Computed values

crystal  space group  measured  method  result
fcc Cu  -  C44 75.4 GPa (cubic, single crystal, 298 K), Poisson's ratio 0.34 (polycrystal, 295 K), longitudinal speed of sound 5.01 km/s (approximate), transverse speed of sound 2325 m/s (fcc), Debye temperature 320 K (approximate, rounded value)  GGA-PBE  elastic constant C44 78.06 GPa; Poisson's ratio (Hill average) 0.338; longitudinal speed of sound in a polycrystal 4.840 km/s; transverse speed of sound in a polycrystal 2.393 km/s; elastic Debye temperature 349.4 K
ordered YSc₀.₅Ga₀.₅N₂  R3m  -  PET-OMat-S+D3(BJ) (machine-learned potential)  elastic constant C44 78.75 GPa
Mn₂MoTi  Fm3̄m  -  GGA-PBE  elastic constant C44 82.35 GPa; Poisson's ratio (Hill average) 0.296; longitudinal speed of sound in a polycrystal 6.843 km/s; transverse speed of sound in a polycrystal 3.684 km/s; elastic Debye temperature 518.7 K
FeCoMn₂Ge₂  P6̄m2  -  MACE-MPA-0 (machine-learned potential)  elastic constant C44 32.65 GPa; Poisson's ratio (Hill average) 0.317; longitudinal speed of sound in a polycrystal 5.038 km/s; transverse speed of sound in a polycrystal 2.609 km/s; elastic Debye temperature 374.0 K
CdSiAs₂  P3m1  -  PET-MAD-S 1.6 (machine-learned potential)  elastic constant C44 22.11 GPa; Poisson's ratio (Hill average) 0.328; longitudinal speed of sound in a polycrystal 4.281 km/s; transverse speed of sound in a polycrystal 2.167 km/s; elastic Debye temperature 247.6 K
BeHgS₂  P6₃mc  -  PET-OMAD-S (machine-learned potential)  elastic constant C44 30.01 GPa; Poisson's ratio (Hill average) 0.310; longitudinal speed of sound in a polycrystal 4.263 km/s; transverse speed of sound in a polycrystal 2.238 km/s; elastic Debye temperature 278.8 K
BaPbF2Br2  R-3m  -  SevenNet-0 (machine-learned potential)  elastic constant C44 5.36 GPa
ordered CuIn₀.₂₅Ga₀.₇₅O₂  P3̄m1  -  SevenNet-l3i5 (machine-learned potential)  elastic constant C44 28.70 GPa; Poisson's ratio (Hill average) 0.350; longitudinal speed of sound in a polycrystal 5.916 km/s; transverse speed of sound in a polycrystal 2.841 km/s; elastic Debye temperature 414.8 K
Fe3Mn  R-3m  -  MACE-MPA-0 (machine-learned potential)  elastic constant C44 68.67 GPa; Poisson's ratio (Hill average) 0.249; longitudinal speed of sound in a polycrystal 5.348 km/s; transverse speed of sound in a polycrystal 3.091 km/s; elastic Debye temperature 453.4 K
Ga5P3As2  R3m  -  GFN1-xTB (tight binding)  elastic constant C44 31.41 GPa; Poisson's ratio (Hill average) 0.266; Vickers hardness (empirical estimate) 5.340 GPa; longitudinal speed of sound in a polycrystal 5.104 km/s; transverse speed of sound in a polycrystal 2.881 km/s; elastic Debye temperature 335.2 K
Al₂InAsSb₂  I4̄m2  -  PET-MAD-S 1.6 (machine-learned potential)  elastic constant C44 35.71 GPa
TiMoRu2  P4/mmm  -  PET-OMat-S (machine-learned potential)  elastic constant C44 121.2 GPa; Poisson's ratio (Hill average) 0.305; longitudinal speed of sound in a polycrystal 6.221 km/s; transverse speed of sound in a polycrystal 3.294 km/s; elastic Debye temperature 447.3 K